Calculated properties

indium mercury sulfide In4HgS3 [P2/c] by PET-MAD-S 1.6 (machine-learned potential) => atomic volume 23.7 Å³ per atom
BaLaNO [R3m], -2.4% biaxial strain in the (0001) plane by PBEsol => atomic volume 18.8 Å³ per atom
lanthanum iron iridium germanide La2FeIr4Ge3 [P-4m2] by HSE06 (remark: not the ground state) => atomic volume 18.4 Å³ per atom
intermetallic Co4AgCu [Amm2] by PBEsol => atomic volume 11.7 Å³ per atom
sodium zinc bismuth arsenide Na2Zn2BiAs [P-4m2] by r2SCAN => atomic volume 23.5 Å³ per atom
WS2 (tungsten disulfide) [P-6m2], -0.75% (0001) biaxial strain by CHGNet 0.3.0+D3(BJ) (machine-learned potential) => atomic volume 17.8 Å³ per atom; vs experiment: unstrained WS2 (R3m): volume 17.74 Å³/atom (diffraction)
intermetallic Ru4Au5 [I4/mmm] by GAM => atomic volume 16.4 Å³ per atom
scandium iron ruthenium silicide Sc3Fe2RuSi3 [Amm2], -1.2% (001) biaxial strain by PBEsol => atomic volume 14.2 Å³ per atom
Lu2FeO4 [I4/mmm] by SevenNet-l3i5 (machine-learned potential) => atomic volume 12.4 Å³ per atom
intermetallic Ti3MoAlCo [Amm2] by PET-OMat-S (machine-learned potential) => atomic volume 15.1 Å³ per atom
Mg4 O8 Si1 Sn1 [P3m1], -2% uniaxial strain parallel to [1-100] by PET-OMAD-S (machine-learned potential) => atomic volume 11.2 Å³ per atom
Ga1 In1 S1 Se1 [P3m1] by LDA => atomic volume 24.4 Å³ per atom
intermetallic MoIrNi [P21/m], -1% (001) biaxial strain by r2SCAN => atomic volume 13.3 Å³ per atom
In2Ga3P5 [Cm] by vdW-DF2 => atomic volume 24.6 Å³ per atom
CoRu6Cu5 [Immm] by r2SCAN => atomic volume 12.6 Å³ per atom
hemusite (Cu6SnMoS8) by PBEsol => atomic volume 19.2 Å³ per atom